Calculated properties

With OFR2, we obtain for CdPtSn$_2$O$_6$ [Cmmm] a cell volume per atom of 12.7 Å³/atom.
With r²SCAN, we obtain for Y$_2$Zn$_2$AsSbO$_2$ [P4mm] a cell volume per atom of 18.3 Å³/atom.
Calculations on ZnIn [P6$_3$/mmc] with LDA yield a cell volume per atom of 19.9 Å³/atom.
Calculations on In$_5$P$_4$Sb [I-4m2] (biaxial ε$_∥$ = -2%, (001) plane) with PET-OMAD-S (machine-learned potential) yield a cell volume per atom of 26.6 Å³/atom.
With HSE06, we obtain for VRuCoSi$_3$ [R3m] (at 12 gigapascals) a cell volume per atom of 13.1 Å³/atom.
Calculations on MnPb [P2$_1$3] with PET-OMat-S (machine-learned potential) yield a cell volume per atom of 21.4 Å³/atom.
With BEEF-vdW, we obtain for Cd4S2SeTe [P3m1] a cell volume per atom of 30.1 Å³/atom.
Calculations on CsKCd$_2$SPo$_2$ [Cm] (biaxial ε$_∥$ = +2.4%, (001) plane) with r²SCAN yield a cell volume per atom of 38.4 Å³/atom.
Calculations on rock-salt zirconium nitride (biaxial ε$_∥$ = +0.8%, (110) plane) with PET-MAD-S 1.6 (machine-learned potential) yield a cell volume per atom of 12.3 Å³/atom. Experimentally, unstrained ZrN (Fm-3m) has a volume of 11.99 Å³/atom (diffraction).
Calculations on Zn$_2$Pb$_2$BiAsSb$_2$ [P1] with GGA-PBEsol yield a cell volume per atom of 31.4 Å³/atom.
With r²SCAN, we obtain for Ga$_4$PAsSb$_2$ [R3m] (at 4.5 gigapascals) a cell volume per atom of 23.6 Å³/atom.
With SevenNet-0 (machine-learned potential), we obtain for MgCdO$_2$ [R3m] a cell volume per atom of 14.6 Å³/atom.
Calculations on Cu2InAlSe4 [I-4] (+0.75% biaxial strain in the (001) plane) with r²SCAN yield a cell volume per atom of 23.2 Å³/atom.
Calculations on Zn$_6$S$_5$Se [C222] with Stillinger-Weber (force field) yield a cell volume per atom of 20.5 Å³/atom.
With Stillinger-Weber (force field), we obtain for Cd$_3$Zn$_3$SeTe$_5$ [P3m1] (ε_[0001] = +2%, uniaxial) a cell volume per atom of 30.3 Å³/atom.
Calculations on BaCaNi$_2$Ru$_2$Ge$_4$ [C222] with GGA-PBEsol yield a cell volume per atom of 18.2 Å³/atom.
With r²SCAN, we obtain for V$_4$CN [P-3m1] a cell volume per atom of 10.6 Å³/atom.
Calculations on Pb$_2$AlTaO$_6$ [Fm-3m] with GAM yield a cell volume per atom of 12.6 Å³/atom.
With SevenNet-l3i5 (machine-learned potential), we obtain for ZnSnSb2 [I-42d] a cell volume per atom of 32.7 Å³/atom.
Calculations on ScZrPd$_6$ [P4/mmm] with GGA-PBEsol yield a cell volume per atom of 15.5 Å³/atom.
Calculations on PdAuIn2 [P4/mmm] (at 5 GPa) with vdW-DF3-opt2 yield a cell volume per atom of 18.0 Å³/atom.
Calculations on YAgS2 [P-3m1] with LDA yield a cell volume per atom of 19.7 Å³/atom.
With GGA-PBEsol, we obtain for CaNiOS [Cmc21] a cell volume per atom of 15.3 Å³/atom.
Calculations on VW$_2$ [I4/mmm] with LDA yield a cell volume per atom of 14.4 Å³/atom.
Calculations on ScPt [Cmcm] with HSE06 yield a cell volume per atom of 18.6 Å³/atom. Experimentally, ScPt (Pm-3m) has a volume of 17.45 Å³/atom (diffraction).
With PET-OMat-S (machine-learned potential), we obtain for gallium nitride a cell volume per atom of 11.8 Å³/atom. Experiment gives GaN (P63mc) a volume of 11.52 Å³/atom (diffraction).
With GGA-PBEsol, we obtain for ScZnGaIn [Pmmm] a cell volume per atom of 18.0 Å³/atom.
Calculations on MnNi7 [Fm-3m] with MEAM (force field) yield a cell volume per atom of 11.1 Å³/atom.
With r²SCAN, we obtain for InGa$_3$P$_2$Sb$_2$ [C2] a cell volume per atom of 25.5 Å³/atom.
With LAK, we obtain for CaHgNi$_4$ [F-43m] (remark: doubtful: the cells may be in different spin or electronic states, so their differences needn't come from the stated change) a cell volume per atom of 15.3 Å³/atom.
With MEAM (force field), we obtain for L12-ordered Fe$_3$Pt (biaxial ε$_∥$ = +3%, (111) plane) a cell volume per atom of 13.0 Å³/atom. Experimentally, unstrained Fe3Pt (Pm-3m) has a volume of 12.97 Å³/atom (diffraction).
Calculations on orthorhombic calcium fluoride with GGA-PBEsol yield a cell volume per atom of 12.2 Å³/atom. Measurements on CaF2 (Fm-3m) find a volume of 13.50 Å³/atom (100 K, diffraction).